Calculated properties

1. Ag2In2GeSe6 in Cc, #9: RPBE volume 29.8 Å3/atom [lab value: volume = 25.76 Å³/atom (diffraction)]
2. rutile magnesium fluoride: DFT-HSE06 calculated electronic band gap 9.36 eV [lab value: band gap = 12.4 eV (reflectance)]
3. Ca3Al2Si3O12 in Ia-3d, #230: r2SCAN0 volume 10.2 Å3/atom [lab value: volume = 9.77 Å³/atom (100 K, diffraction)]
4. CaZn2 in Imma, #74: vdW-DF-cx shear modulus of a randomly oriented polycrystal 26.3 GPa, isotropic Young's modulus 67.3 GPa, isotropic Poisson's ratio 0.279, elastic constant C11 115 GPa, elastic constant C12 16.4 GPa, elastic constant C13 37.4 GPa
5. inverse spinel magnesium ferrite in Imma, #74: revPBE (remark: without LO-TO splitting) highest-frequency Γ mode without LO–TO splitting 592 1/cm
6. Ce3Ga3Ge2O10S3 in P-62c, #190: SCAN volume 15.6 Å3/atom
7. L12 ZrRh3 in Pm-3m: optB88-vdW E_form -0.72 eV per atom
8. 2H-MoSe2 in P63/mmc: optB86b-vdW elastic constant C33 46.9 GPa, elastic constant C44 16.0 GPa, elastic constant C66 67.6 GPa [lab value: C33 = 54.9 GPa (femtosecond pump-probe), C44 = 17.75 GPa (Raman spectroscopy), C66 = 71 GPa (single crystal, micro-Brillouin light scattering)]
9. stibnite Sb2S3 in Pnma: r2SCAN+D4 K_0 27 GPa [lab value: bulk modulus = 26.9 GPa (pressure-volume equation of state)]
10. anatase titanium dioxide: DFT-r2SCAN maximum phonon frequency at Γ with the non-analytical term correction 860 1/cm
11. Sr2Bi2O5 in Pnma, #62: BEEF-vdW E_form -2.03 eV per atom
12. delafossite copper indium oxide in R-3m, #166: r2SCANh E_form -1.35 eV per atom
13. OsSe2 in Pa-3: DFT-r2SCAN a-axis length 5.980 Å [lab value: a = 5.94 Å (C2 (pyrite type), diffraction)]
14. cubic potassium manganese fluoride: LAK shear modulus of a randomly oriented polycrystal 31.6 GPa, isotropic Young's modulus 82.8 GPa, isotropic Poisson's ratio 0.310, elastic constant C11 130 GPa, elastic constant C12 43.9 GPa, elastic constant C13 43.9 GPa [lab value: shear modulus = 30.96 GPa (cubic perovskite, 298 K, Hill average of single-crystal elastic constants, ultrasonic pulse), Poisson's ratio = 0.294 (perovskite, single crystal, 298 K, Hill average of single-crystal constants, ultrasonic pulse), C11 = 114.6 GPa (perovskite, single crystal, 298 K, Brillouin light scattering), C12 = 39.7 GPa (perovskite, 293 K, sound velocity)]
15. baddeleyite (zirconia): revTPSS, Reuss's bound, as under hydrostatic pressure K_0 142 GPa [lab value: bulk modulus = 187 GPa (single crystal, average of single-crystal elastic constants from Brillouin scattering)]
16. LaNiO2 in P4/mmm: r2SCAN+D3 shear modulus of a randomly oriented polycrystal 76.0 GPa, isotropic Young's modulus 197 GPa, isotropic Poisson's ratio 0.299, elastic constant C11 332 GPa, elastic constant C12 143 GPa, elastic constant C13 71.7 GPa